Calculated properties

| Crystal | Space group | System | experiment | Method | Remark | Result |
|---|---|---|---|---|---|---|
| PrBi2O4I | P4/mmm | - | - | HISS | - | largest spin moment on one atom 1.924 μB |
| La2ScTiO6 | P21/c | (010) surface, 5.7 Å film | - | PBEsol | doubtful: the result may have an error that comes from the set-up or the analysis | largest spin moment on one atom 0.369 μB |
| Mg2MnCl6 | - | two-dimensional structure | - | r²SCAN+rVV10 | - | largest spin moment on one atom 4.562 μB |
| MnCdAl4O8 | F-43m, #216 | - | - | SCAN | - | largest spin moment on one atom 4.471 μB; energy of mixing from CdAl2O4 and MnAl2O4 in the Fd-3m structure 6.148 meV/atom |
| InAlO2 | R-3m | neutral In vacancy, 28-atom cell | - | AK13 | - | largest spin moment on one atom 0.056 μB |
| Ba3Cu2O5 | - | slab model of the (010) surface, film thickness ~8 Å, plane indexed on the ordered lattice, Ca replacing the outermost Ba atoms | - | HSEsol | - | largest spin moment on one atom 0.399 μB |
| H3CuZnO3Cl | P21/m, #11 | - | - | r²SCAN+D3(BJ) | - | largest spin moment on one atom 0.698 μB |
| KScIn2Br6 | R3, #146 | neutral point defect Va_In (site 1 of 2), supercell size: 30 atoms | - | MS0 | - | largest spin moment on one atom 0.188 μB |
| wolframite-type nickel molybdate | - | (001) face, thickness t = 7.3 Å | - | HSE06 | not the ground state | largest spin moment on one atom 1.703 μB |
| Ga16BiSe15 | P3m1, #156 | - | - | HSE06+D3(BJ) | doubtful: the run may have ended in a false, metastable or unconverged electronic or spin state | largest spin moment on one atom 0.000 μB |
| Gd2SCl4 | C2/c, #15 | - | - | PBEsol | - | largest spin moment on one atom 6.929 μB |
| CaCoAsO4F | C2/c | - | - | mTASK | - | largest spin moment on one atom 2.818 μB |
| Fe2Co3Ge | P-3m1, #164 | neutral point defect Va_Ge, supercell size: 36 atoms | - | PBEsol | - | largest spin moment on one atom 2.794 μB |
| Sc3RuCo2Sn3 | P-62m, #189 | - | - | HSE06 | doubtful | largest spin moment on one atom 1.570 μB |
| MnNiF6 | R-3, #148 | - | - | r2SCAN | - | largest spin moment on one atom 2.651 μB |
| double perovskite Sr2CrNbO6 | - | - | - | PBEsol+U | not the ground state | largest spin moment on one atom 2.431 μB |
| Mn2CoAl | F-43m, #216 | - | - | N12 | - | largest spin moment on one atom 2.479 μB |
| Sr5Ca | Pmmn | Ti substituting for Ca, 1 in 4 | - | HSE06 | - | largest spin moment on one atom 1.917 μB |
| UCu2P2O10 | C2/m, #12 | - | - | PBEsol+U | - | largest spin moment on one atom 0.712 μB |
| A15 triniobium tin | - | point defect Fe_Sn, site fraction 1/8 | - | r2SCAN | doubtful | largest spin moment on one atom 2.752 μB |
| Mg2MnPd3 | P-3m1, #164 | (10-10) face, thickness t = 11.4 Å | - | r2SCAN | not the ground state; doubtful: the result may have an error that comes from the set-up or the analysis | largest spin moment on one atom 4.442 μB |
| tetragonal ADA (H6AsNO4) | - | point defect W_As, site fraction 1/4 | - | revM11 | doubtful: the cell's symmetry or starting geometry may have kept it from a lower structure | largest spin moment on one atom 0.179 μB |
| Ba2CuF6 | Cmce, #64 | - | - | r²SCAN+rVV10 | - | largest spin moment on one atom 0.769 μB |
| LiNiPO4 (lithium nickel phosphate) | Cmcm, #63 | - | LiNiPO4 (olivine, Pnma): ordered moment 2.2 μB (for Ni) | mBEEF | - | largest spin moment on one atom 1.727 μB |
| orthorhombic perovskite copper selenite | - | - | CuSeO3 (monoclinic, P21/c): ordered moment 0.46 μB (for Cu, 1.5 K, neutron diffraction) | r2SCAN | - | largest spin moment on one atom 0.656 μB |
| NiGaSn2O6 | R3 | - | - | HSE06 | - | largest spin moment on one atom 1.661 μB |
| Cs2TlRuF6 | Fm-3m, #225 | - | - | r²SCAN+D3(BJ)-ATM | - | largest spin moment on one atom 0.712 μB |
| H8Mn4P4SO19 | P1 | - | - | HLE17 | not the ground state | largest spin moment on one atom 4.016 μB |
| CuSiO3 (copper metasilicate) | Pmma, #51 | - | - | MVS | not the ground state | largest spin moment on one atom 0.664 μB |
| VO2 (vanadium dioxide) | I41/amd, #141 | - | - | HSE06 | - | largest spin moment on one atom 1.022 μB |
| La2BiFeO6 | R3, #146 | - | - | PBEsol | doubtful: two programs disagree under PBEsol | largest spin moment on one atom 3.893 μB |
| CoAgCu | C2/m, #12 | - | - | HSEsol | doubtful: the cells may be in different spin or electronic states, so their differences needn't come from the stated change | largest spin moment on one atom 2.135 μB |